GFN1-xTB (tight binding) run on ordered Ga0.6Al0.4P (space group #160) finished: mean atomic volume = 22 Å^3/atom
r²SCAN run on delta′-NbN (space group P63/mmc), +2% uniaxial strain along [0001] finished: mean atomic volume = 11 Å^3/atom [experimental value: unstrained NbN (P63/mmc): volume 10.55 Å³/atom (diffraction)]
MACE-MPA-0 (machine-learned potential) run on SrTi2GeO6 (space group #123) finished: mean atomic volume = 12 Å^3/atom
GW (G0W0 from PBE) run on tetragonal BaO2 (space group I4/mmm) finished: calculated Eg^dir = 3.896 eV
r2SCAN+D3(BJ) run on AgCuCl2 (space group #123) finished: mean atomic volume = 19 Å^3/atom
PET-OMat-S (machine-learned potential) run on PdIrGeSi (space group Pmn21) (remark: without LO-TO splitting) finished: highest Γ-point phonon frequency = 378 1/cm
GGA-PBEsol run on Nb4MnC2S4 (space group #10), uniaxial strain ε = +3% along [100] finished: d_max from C to its first coordination shell = 2.264 angstrom, mean strain normal to the load axis = -0.649 %
CHGNet 0.3.0+D3(BJ) (machine-learned potential) run on GeC3O8 (space group C2) finished: mean atomic volume = 9 Å^3/atom
WC run on NbMoN2 (space group #164), 5 GPa finished: mean atomic volume = 10 Å^3/atom
HSEsol run on HfTi2VO8 (space group #6) finished: largest atomic spin magnetic moment = 0.783 μB
GGA-PBE run on GaBiO4 (space group #152) finished: calculated Eg = 1.0 eV
MEAM (force field) run on MnFe2Co (space group #71) finished: incompressibility = 182 GPa
SevenNet-0+D3(BJ) (machine-learned potential) run on ferroelectric lithium niobate (remark: without LO-TO splitting) finished: highest Γ-point phonon frequency = 847 1/cm [experimental value: LiNbO3 (R-3): highest zone-centre phonon 738 cm⁻¹ (powder, Raman scattering)]
GFN1-xTB (tight binding) run on Ti3CN2 (space group #12), C2/m site ordering finished: S-wave velocity of the polycrystalline material = 4.641 km/s, θD from elastic constants = 730.6 K
PET-OMat-S (machine-learned potential) run on FeTaO4 (space group F222), +1.6% uniaxial strain along [100] finished: mean atomic volume = 13 Å^3/atom
GGA-PBEsol run on α-quartz-type beryllium fluoride finished: unit cell dimension a = 4.744 angstrom, lattice parameter c = 5.196 angstrom, D_calc = 2.313 g/cm^3, average nearest-neighbour interatomic distance = 1.552 angstrom, minimum distance from Be to any other atom = 1.552 angstrom [experimental value: a = 4.75, c = 5.188 Å (quartz type); BeF2 (amorphous, vitreous): density 2 g/cm³]
MACE-MPA-0 (machine-learned potential) run on fluorite-type nickel disilicide, uniaxial strain ε = -2.4% along [001] finished: mean atomic volume = 13 Å^3/atom [experimental value: unstrained NiSi2 (Fm-3m): volume 13.17 Å³/atom (diffraction)]
GGA-PBEsol run on rutile TiO2 (space group P42/mnm) (remark: without LO-TO splitting) finished: highest Γ-point phonon frequency = 794 1/cm [experimental value: highest zone-centre phonon 826 cm⁻¹ (rutile, Raman)]
PBE+D3(BJ) run on cubic boron phosphide, [110] axis strained by -3%, remaining dimensions unchanged (remark: without LO-TO splitting) finished: highest Γ-point phonon frequency = 866 1/cm [experimental value: unstrained BP (zinc blende, F-43m): highest zone-centre phonon 794 cm⁻¹ (300 K, Raman scattering)]
rev-vdW-DF2 run on Bi2S3 (bismuth sulfide) (space group #166), (0001) biaxial strain, ε∥ = +1.5%, ε⊥ = 0 (remark: without LO-TO splitting) finished: highest Γ-point phonon frequency = 247 1/cm
BLYP run on Pb4C3Ge (space group Amm2), -3% biaxial strain in the (010) plane finished: mean atomic volume = 24 Å^3/atom
GGA-PBEsol run on Au3Sn (space group #221) finished: near-Fermi-level density of states (DOS, window half-width ≈ 0.2 eV) = 0.364 states/eV per atom, isotropic shear modulus μ (Hill approximation) = 5.72 GPa, Hill Young's modulus EH = 16.91 GPa, C11 = 144.8 GPa, C12 = 119.6 GPa, C44 = 3.15 GPa
non-SCC DFTB (tight binding) run on α-quartz SiO2 (space group P3221), +1.6% biaxial strain in the (0001) plane, other dimensions held finished: strain energy = 1.445 meV/atom, avg. in-plane stress (+ = tension) = 1.165 GPa
GGA-PBEsol run on KLaZrNbO6 (space group #216), 5 GPa finished: mean atomic volume = 13 Å^3/atom
GGA-PBE run on TaW (space group #129) finished: D_calc = 17.73 g/cm^3, average nearest-neighbour interatomic distance = 2.786 angstrom, unit cell dimension a = 3.227 angstrom, lattice parameter c = 6.562 angstrom, average distance from the W site to its 8 nearest neighbors = 2.786 angstrom
GGA-PBEsol run on CuAu-ordered In0.5Ga0.5Sb, [110]–[001] shear strain: +5.4% finished: strain energy = 8.941 meV/atom, shearing stress = 1.701 GPa
GGA-PBEsol run on TaVN2 (space group #174), uniaxial strain ε = -0.75% along [1-100] finished: mean atomic volume = 10 Å^3/atom
r²SCAN run on ReMoSSe3 (space group #156) (remark: doubtful: it includes the strain energy of another functional's geometry) finished: formation energy per atom = -0.5 eV/atom
AM05 run on YGaO3 (space group #155) finished: electron band mass = 0.37 m_0
PBE+D3(BJ) run on Ga2SeS (space group P-3m1) finished: mean atomic volume = 23 Å^3/atom
SevenNet-l3i5+D3(BJ) (machine-learned potential) run on ZnTlAlO4 (space group R3m) finished: C44 = 42.36 GPa, Poisson's ratio (Voigt–Reuss–Hill average) = 0.366, longitudinal acoustic velocity (polycrystalline average) = 5.426 km/s, S-wave velocity of the polycrystalline material = 2.491 km/s, θD from elastic constants = 364.8 K
PET-OMAD-S (machine-learned potential) run on TaNb3As2Sb2 (space group Cm) finished: incompressibility = 147 GPa